Task: estimate the HSEsol result for Cl substituting for O (site 2 of 2) in a sheet of MoO2Br2 (25% Cl).
Answer: electron affinity 5.7 eV

Task: estimate the DFT-r2SCAN result for a (100)-oriented surface of ruthenia (RuO2) in P42/mnm (thickness t = 4.5 Å).
Answer: theoretical bandgap 0.0 eV
Experimentally, bulk RuO2 (P42/mnm) has a band gap of 0 eV (a metal, no gap).

Q: What does PET-OMat-S (machine-learned potential) give for TiTaSi2 in Immm?
A: The Hill-averaged shear modulus GH is 69.27 GPa, the VRH Young's modulus is 181.3 GPa, the VRH Poisson's ratio is 0.308, the isotropic aggregate VP is 5.685 km/s, the transverse elastic wave velocity in the polycrystal is 2.992 km/s and the elastic-constant Debye temperature TD is 401.3 K.

Q: What does DFT-PBEsol give for Au5Ga in R32?
A: The near-Fermi-level density of states (DOS, window half-width ≈ 0.4 eV) is 0.360 states/eV per atom.